Simulation summary

We ran PBEsol on MoSi2-type Au₂Al (remark: doubtful) and found that its length of lattice vector c is 8.834 Å.

We ran PBE on monoclinic NiPt₇Ge₃Si₅ in Pm and found that its DOS within ~0.4 eV of EF is 0.279 states/eV per atom.

When trigonal Ge₃Si in P3m1 (-1% strain applied along the [0001] axis) is calculated with LDA, the volume is 21.0 Å³/atom.

We ran PBE+U on orthorhombic HfMnO₃ in Pnma and found that its magnetic moment per atom is 0.00 μ_B/atom.

When tetragonal ZnCdS₂ in P4̄m2 (+1% strain applied along the [110] axis) is calculated with LDA, the calculated E_gap is 1.34 eV.

When hexagonal VHI in P6₃/mmc (pressure: 4 GPa) is calculated with r2SCAN, the magnetic moment per atom is 1.00 μ_B/atom.

When cubic RuMoWTa in F4̄3m is calculated with PBEsol, the C44 is 120.0 GPa, the Hill-averaged Poisson ratio is 0.314, the polycrystalline longitudinal elastic wave velocity vl is 5.453 km s⁻¹, the speed of sound (shear waves, polycrystal) is 2.841 km s⁻¹ and the Debye temperature (elastic) is 380.1 K.

We ran r2SCAN+rVV10 on TiPtS2Se2 in P2/m (on the lattice of SnPtS2Se2) (remark: doubtful) and found that its DOS within ~0.2 eV of EF is 0.225 states/eV per atom.

We ran GFN1-xTB (tight binding) on hexagonal MoWS₂Se₂ in P6̄m2 (-0.5% strain applied along the [11̄00] axis) (remark: doubtful: it relaxed to a cell whose proportions differ from the given one's by over 8%) and found that its calculated E_gap is 0.54 eV. As measured, MoWS2Se2 (alloy, P63/mmc) has an optical gap of 1.74 eV (nanostructure, UV-Vis absorbance).

We ran PBE on hexagonal strontium titanium oxide (SrTiO₃) in P6₃/mmc ((0001) plane strained biaxially by +2.4%) and found that its orientationally averaged effective hole mass (harmonic average) is 1.483 m_0.

We ran PBEsol on rhombohedral InScO₃ in R3c (pressure: 12 GPa) and found that its calculated E_gap is 3.14 eV.

When trigonal BiCs₃SbCl₉ in P3m1 is calculated with HSE06@PBE, the calculated lowest direct band-gap energy E_dir is 3.640 eV.